Task: estimate the AM05 result for NbSbBr (P3m1).
Answer: electronic density of states near the Fermi level (within about 0.2 eV) 0.658 states/eV per atom and average band velocity magnitude at E_F 3.630 10⁵ m/s

Q: What does GGA-PBE give for a sheet of tin molybdenum sulfide SnMoS4?
A: The electronic density of states near the Fermi level (within about 0.2 eV) is 0.390 states/eV per atom.

Task: estimate the r²SCAN result for the Eu-Pt-Bi compound EuPtBi (P-6m2) (under an applied pressure of 2 GPa) (remark: doubtful: the cell isn't fully relaxed).
Answer: electronic density of states near the Fermi level (within about 0.2 eV) 1.589 states/eV per atom, average band velocity magnitude at E_F 1.461 10⁵ m/s, spin polarisation of the electronic states near the Fermi level 81.02 % and maximum local spin moment 6.453 μB

Task: estimate the GGA-PBE result for CoNiGeSi (Pmc2_1).
Answer: electronic density of states near the Fermi level (within about 0.2 eV) 0.357 states/eV per atom

Task: estimate the LDA (VWN) result for the Co-Ni compound Co3Ni2 (C2/m).
Answer: electronic density of states near the Fermi level (within about 0.2 eV) 1.008 states/eV per atom, spin polarisation of the electronic states near the Fermi level -67.32 % and maximum local spin moment 1.640 μB

Q: What does GGA-PBE give for the scandium rhenium tin carbide ScRe5Sn2C2 (I4/mmm) (at the lattice parameters of ScMn5Sn2C2) (remark: doubtful)?
A: The electronic density of states near the Fermi level (within about 0.2 eV) is 0.750 states/eV per atom.

Q: What does GGA-PBE give for the iron sulfide Fe2S3 (R-3c) (remark: doubtful)?
A: The electronic density of states near the Fermi level (within about 0.2 eV) is 0.349 states/eV per atom.

Q: What does LDA give for omega-phase Ti?
A: The electronic density of states near the Fermi level (within about 0.2 eV) is 0.982 states/eV per atom.

Q: What does GGA-PBE give for AgCrZrTe4 (P2/m) (remark: doubtful)?
A: The electronic density of states near the Fermi level (within about 0.2 eV) is 0.188 states/eV per atom and the spin polarisation of the electronic states near the Fermi level is 21.51 %.

Q: What does GGA-PBEsol give for ordered W0.5Mo0.5Co3 (P-6m2)?
A: The electronic density of states near the Fermi level (within about 0.2 eV) is 0.797 states/eV per atom, the spin polarisation of the electronic states near the Fermi level is -2.93 % and the maximum local spin moment is 0.289 μB.

Q: What does GGA-PBE give for Hf3P2S3 (P-62m) (ε_biax = -3% in the (0001) plane)?
A: The electronic density of states near the Fermi level (within about 0.2 eV) is 0.168 states/eV per atom, the E_strained − E_unstrained is 38.60 meV/atom and the mean in-plane stress σ_∥ (positive = tensile) is -10.95 GPa.

Task: estimate the LDA result for zinc blende CuO.
Answer: electronic density of states near the Fermi level (within about 0.2 eV) 1.091 states/eV per atom, average band velocity magnitude at E_F 2.946 10⁵ m/s, Voigt–Reuss–Hill shear modulus 19.29 GPa, Young's modulus (Voigt–Reuss–Hill average) 55.85 GPa, C11 187.9 GPa and C12 173.7 GPa
When CuO (C2/c) is measured, the shear modulus is 47 GPa (polycrystal, measured elastic data extrapolated to full density) and the Young's modulus is 125 GPa (polycrystal, measured elastic data extrapolated to full density).

Q: What does LAK give for CuZn4O5 (I-4m2)?
A: The electronic density of states near the Fermi level (within about 0.2 eV) is 0.200 states/eV per atom, the spin polarisation of the electronic states near the Fermi level is -99.87 % and the maximum local spin moment is 0.624 μB.

Q: What does PBE+D3 give for BiSbO4 (P-4m2) (at 8 GPa) (remark: doubtful)?
A: The electronic density of states near the Fermi level (within about 0.2 eV) is 0.188 states/eV per atom.

Task: estimate the revPBE result for Pt3Pd3GeSi2 (Amm2).
Answer: electronic density of states near the Fermi level (within about 0.2 eV) 0.197 states/eV per atom

Task: estimate the GGA-PBE result for AgCu3Ni2Sn2 (R3m) (at 10 GPa).
Answer: electronic density of states near the Fermi level (within about 0.2 eV) 0.381 states/eV per atom

Q: What does GGA-PBE give for the tantalum carbide TaC2 (P6/mmm) (at the lattice parameters of TaB2)?
A: The electronic density of states near the Fermi level (within about 0.2 eV) is 0.482 states/eV per atom, the average band velocity magnitude at E_F is 7.916 10⁵ m/s, the Drude ħω_p (rms average over x, y and z) is 9.951 eV, the ħω_p,ab is 10.24 eV, the c-axis unscreened plasma energy is 9.350 eV and the bulk resistivity × MFP, directional mean is 4.435 10⁻¹⁶ Ω m².

Task: estimate the GGA-PBE result for ordered Hf0.5Ti0.5Si (P2_1/m).
Answer: electronic density of states near the Fermi level (within about 0.2 eV) 0.282 states/eV per atom

Q: What does GGA-PBEsol give for BAlAsSb (Pmm2) ([010] axis strained uniaxially by +1.5%)?
A: The electronic density of states near the Fermi level (within about 0.2 eV) is 0.072 states/eV per atom, the E_strained − E_unstrained is 1.908 meV/atom and the uniaxial stress (+ tensile, − compressive) is 2.021 GPa.

Task: estimate the GGA-PBEsol result for Ti3P2S3 (P-62m).
Answer: electronic density of states near the Fermi level (within about 0.2 eV) 0.321 states/eV per atom

Q: What does r²SCAN give for ordered HgTe0.5S0.5 (P4/mmm)?
A: The electronic density of states near the Fermi level (within about 0.2 eV) is 0.444 states/eV per atom and the average band velocity magnitude at E_F is 6.503 10⁵ m/s.

Task: estimate the GGA-PBE result for the hafnium tungsten nitride HfW2N3 (I4/mmm) (remark: doubtful).
Answer: electronic density of states near the Fermi level (within about 0.2 eV) 0.520 states/eV per atom

Task: estimate the GGA-PBE result for HfZrTiN3 (P3m1) (+1% biaxial strain in the (0001) plane).
Answer: electronic density of states near the Fermi level (within about 0.2 eV) 0.346 states/eV per atom

Task: estimate the GGA-PBE result for the niobium tungsten oxide NbWO4 (Cmmm) (-2.4% strain along the [100] axis, no transverse cell relaxation) (remark: doubtful: the average over energy may be far from the value at the Fermi level itself, and can even change the other way).
Answer: electronic density of states near the Fermi level (within about 0.2 eV) 0.480 states/eV per atom

Q: What does GGA-PBEsol give for TaSi3C2Ge2 (P3m1)?
A: The electronic density of states near the Fermi level (within about 0.2 eV) is 0.428 states/eV per atom.

Q: What does revTPSS give for the platinum palladium silicide PtPdSi2 (Pmc2_1) ([001] axis strained uniaxially by +1%)?
A: The electronic density of states near the Fermi level (within about 0.2 eV) is 0.245 states/eV per atom.

Q: What does GGA-PBE give for the Ag-Cu-Sn compound Ag2CuSn (Pmm2) ([001] axis strained uniaxially by -0.5%)?
A: The electronic density of states near the Fermi level (within about 0.2 eV) is 0.269 states/eV per atom.

Task: estimate the GGA-PBE result for the Mn-Fe-Co compound Mn2FeCo (Pmm2) (+2% strain along the [001] axis, no transverse cell relaxation) (remark: doubtful).
Answer: electronic density of states near the Fermi level (within about 0.2 eV) 1.190 states/eV per atom, average band velocity magnitude at E_F 2.647 10⁵ m/s, E_strained − E_unstrained 6.399 meV/atom and uniaxial stress (+ tensile, − compressive) 9.441 GPa

Task: estimate the LDA result for ordered Hf0.25Ti0.75Si (Pmmm).
Answer: electronic density of states near the Fermi level (within about 0.2 eV) 0.569 states/eV per atom

Task: estimate the LDA result for the silver sulfide AgS (F-43m).
Answer: electronic density of states near the Fermi level (within about 0.2 eV) 0.817 states/eV per atom and average band velocity magnitude at E_F 5.172 10⁵ m/s

Task: estimate the GGA-PBEsol result for Cu (Fm-3m).
Answer: electronic density of states near the Fermi level (within about 0.2 eV) 0.308 states/eV per atom, average band velocity magnitude at E_F 10.72 10⁵ m/s, Young's modulus (Voigt–Reuss–Hill average) 168.0 GPa, C11 215.8 GPa, C12 155.3 GPa and C44 101.6 GPa
Measurements on Cu (Fm-3m) find a Young's modulus of 117 GPa (fcc), a C11 of 168.4 GPa (single crystal, 300 K), a C12 of 121 GPa (fcc, single crystal) and a C44 of 75.4 GPa (fcc).

Q: What does GGA-PBE give for TaNbCo6 (P-6m2) (+2.4% biaxial strain in the (0001) plane, other dimensions held)?
A: The electronic density of states near the Fermi level (within about 0.2 eV) is 1.033 states/eV per atom.